formula  symmetry  system  method  remark  result  experiment
Hf2PdSi2  Immm  -  DFT (LDA)  -  energy of formation -0.93 eV per atom  -
ordered Sn0.4Ge0.6S0.4Se0.6  R3m  uniaxial strain ε = -0.75% along [0001]  HSEsol  -  volume 22.8 Å³ per atom  -
In  I4/mmm  -  DFT-PBEsol  -  resistivity at 300 K 7.4 μΩ cm  resistivity 8.8 μΩ cm (295 K, as compiled by Gall)
SrNb2Au2  I4/mmm  -  AM05  -  volume 21.4 Å³ per atom  -
Ta2FeCoPt4  Cmmm  -  DFT (LDA)  -  net moment 0.39 μB per atom  -
Ti3WZn2  P4/mmm  -  DFT-PBEsol  -  elastic constant C33 170.6 GPa; elastic constant C44 79.02 GPa; Drude plasma energy (mean over directions) 3.614 eV; Drude plasma energy (in the basal plane) 4.095 eV; Drude plasma energy (along c) 2.373 eV; resistivity times mean free path, ρλ (mean over directions) 12.38 10⁻¹⁶ Ω m²  -
ordered Al0.25Sc0.25In0.5N  I4/mmm  pressurized to 8 GPa  DSH+SOC  -  theoretical smallest direct gap 3.361 eV  -
PdTl2F6  Fm-3m  -2.25% strain along [110], no Poisson relaxation  DFT-PBEsol  -  energy relative to the unstrained cell 0.899 meV/atom; uniaxial stress, positive in tension -0.771 GPa  -
Zn2Co2N  P4/mmm  -  DFT-r2SCAN  -  net moment 0.35 μB per atom  -
Au4AgSn3  Pmm2  +2% strain along [001], no Poisson relaxation  DFT-PBEsol  -  density of states within about 0.2 eV of the Fermi level 0.392 states/eV per atom  -
Ag2ZnPbSe4  I-4  -  DFT-PBEsol  -  energy of formation -0.23 eV per atom  -
MnCo2Ge  Fm-3m  +1.6% uniaxial strain along [111], other dimensions held  DFT-HSE06  without LO-TO splitting  top optical phonon 277 cm⁻¹  -
InGaAlPTe3  Cm  -  PET-OMat-S (machine-learned potential)  -  energy of formation -0.35 eV per atom  -
Pb3SnO6  R-3  -  DFT (LDA)  -  volume 13.8 Å³ per atom  -
PVO4  I41/amd  -  DFT (LDA)  -  density of states within about 0.4 eV of the Fermi level 0.422 states/eV per atom; spin polarisation near the Fermi level 99.98 %; largest spin moment on one atom 1.808 μB  PVO4 (Cmcm): ordered moment 0.8 μB (for V, 2 K, neutron powder diffraction)
ordered Ga0.2Al0.8Sb0.2As0.8  Imm2  pressurized to 6 GPa  r2SCAN+D4  doubtful  mean electronic relative permittivity 8.921; long-wavelength refractive index (mean over directions) 2.987  -
WZn2Ga  P4/mmm  -  DFT-r2SCAN  -  density of states within about 0.2 eV of the Fermi level 0.534 states/eV per atom; mean Fermi velocity 4.403 10⁵ m/s; Drude plasma energy (mean over directions) 5.217 eV; Drude plasma energy (in the basal plane) 5.519 eV; Drude plasma energy (along c) 4.553 eV; resistivity times mean free path, ρλ (mean over directions) 12.07 10⁻¹⁶ Ω m²  -
Fe2InB2  Cmmm  -  rVV10  -  density of states within about 0.4 eV of the Fermi level 0.445 states/eV per atom; largest spin moment on one atom 1.139 μB  -
Y3CuZn3Si2  P-62m  -  DFT-r2SCAN  -  volume 18.7 Å³ per atom  -
cubic Fe3O4  -  pressurized to 15 GPa  r2SCAN+rVV10  doubtful: the run may have ended in a false, metastable or unconverged electronic or spin state  net moment 2.00 μB per atom  Fe3O4 (inverse spinel, Fd-3m) at ambient pressure: saturation moment per atom 0.57 μB
Ag4I3Br  I-42m  -  DFT-HSE06  -  theoretical band gap 2.46 eV  -
NbRhCo4  F-43m  -  DFT-r2SCAN  without LO-TO splitting  top optical phonon 347 cm⁻¹  -
Ag2ZnSiS4  Pc  -3% uniaxial strain along [001]  HISS  -  theoretical smallest direct gap 3.705 eV; energy relative to the unstrained cell 3.473 meV/atom; uniaxial stress, positive in tension -1.727 GPa  unstrained Ag2ZnSiS4 (Pc): optical gap 3.28 eV
CsYTeSe  R3m  -  DFT-r2SCAN  -  density 4.929 g/cm³; mean distance to the nearest neighbour 3.143 Å; lattice constant a 4.374 Å; lattice constant c 26.13 Å; mean distance from the Y site to its 6 nearest neighbours 3.010 Å  -
Ga3PSb2  Imm2  -  PET-OMat-S (machine-learned potential)  -  mean lattice thermal conductivity at 300 K 15.63 W/(m K); mean lattice thermal conductivity at 300 K with a single isotope of each element 16.01 W/(m K)  -
ScPO4  Cmmm  -  DFT-PBEsol  -  hole mass (harmonic mean over directions) 1.913 m_e; shear modulus (Hill average) 127.0 GPa; Young's modulus (Hill average) 321.2 GPa; Poisson's ratio (Hill average) 0.264; longitudinal speed of sound in a polycrystal 9.879 km/s  -
LiAgSe  F-43m  -  DFT-HSE06  -  theoretical smallest direct gap 0.529 eV  -
Cr2Mn3Al  P4/mmm  -  MACE-MPA-0 (machine-learned potential)  -  lowest optical phonon at the zone centre (negative if imaginary) 121.6 cm⁻¹  -
SnCdS2  R-3m  -  MACE-MPA-0 (machine-learned potential)  -  lowest optical phonon at the zone centre (negative if imaginary) 66.53 cm⁻¹  -
Nb3Ru6Mn2Fe  Immm  -  DFT-PBEsol  -  spin polarisation near the Fermi level 28.01 %; shear modulus (Hill average) 99.56 GPa; Young's modulus (Hill average) 262.8 GPa; highest zone-centre vibration of the computed cell 255.0 cm⁻¹; largest spin moment on one atom 3.428 μB; energy of mixing from NbRu2Fe and NbRu2Mn in the Fm-3m structure 0.573 meV/atom  -
SrCaZnAs2  Cmc2_1  -  DFT-r2SCAN  -  mean electron mass 0.32 electron masses  -
Mn2CoGe  F-43m  -  DFT-r2SCAN  doubtful: the run may have ended in a false, metastable or unconverged electronic or spin state  lowest optical phonon at the zone centre (negative if imaginary) 154.3 cm⁻¹  -